* Ba2SnTe3 (space group C2/c), -0.75% biaxial strain in the (001) plane: DFT-r2SCAN volume 40.7 Å³ per atom
* Fe5Ni6Ga (space group C2/m): DFT-HSE06 density of states within about 0.4 eV of the Fermi level 0.252 states/eV per atom, spin polarisation near the Fermi level -16.60 %, largest spin moment on one atom 3.366 μB
* Ta3In2S6 (space group R32): AM05 (remark: doubtful: it includes the strain energy of another functional's geometry) energy of formation -1.01 eV per atom
* Cs2AgIrCl6 (space group Fm-3m): DFT-HSE06 mean electron mass 0.39 electron masses
* NiWO4 (space group P2/c), +2% biaxial strain in the (010) plane: DFT-r2SCAN net moment 0.33 μB per atom
* Ba2VO3 (space group C2/m): HISS calculated band gap 2.69 eV
* Pd5Cu4 (space group I4/mmm), +1% biaxial strain in the (100) plane: r2SCAN+SOC density of states within about 0.2 eV of the Fermi level 0.699 states/eV per atom
* Mg5NiIn (space group P4/mmm), +1.5% biaxial strain in the (001) plane: DFT-r2SCAN strain normal to the (001) plane -1.516 %
* Pb3CdSSe3 (space group Imm2), +1% uniaxial strain along [100]: DFT-r2SCAN mean electron mass 0.42 electron masses
* Pd2Fe3Co2 (space group Imm2): DFT-r2SCAN (remark: doubtful: it relaxed to a cell whose proportions differ from the given one's by over 8%) density of states within about 0.2 eV of the Fermi level 0.666 states/eV per atom, spin polarisation near the Fermi level -64.34 %, largest spin moment on one atom 3.180 μB
* ZnAu2Ga (space group P63/mmc): DFT-HSE06 density of states within about 0.2 eV of the Fermi level 0.160 states/eV per atom
* Rb3TcO4 (space group I-42m), +1% uniaxial strain along [100]: HLE17 (remark: doubtful) hole mass (harmonic mean over directions) 9.281 m_e
* InGa7Se7S (space group P3m1), at 6 GPa: PBEsol+D3 hole mass (harmonic mean over directions) 0.222 m_e
* MoSSe (space group Pm): DFT-r2SCAN calculated band gap 0.83 eV [expt.: MoSSe (P3m1): optical gap 1.68 eV (film, 1 layer, photoluminescence)]
* InGa4As4Sb (space group Cm): SevenNet-l3i5 (machine-learned potential) (remark: without LO-TO splitting) top optical phonon 225 cm⁻¹
* C4MnNS5 (space group C2/c): DFT (LDA) mean electron mass 2.09 electron masses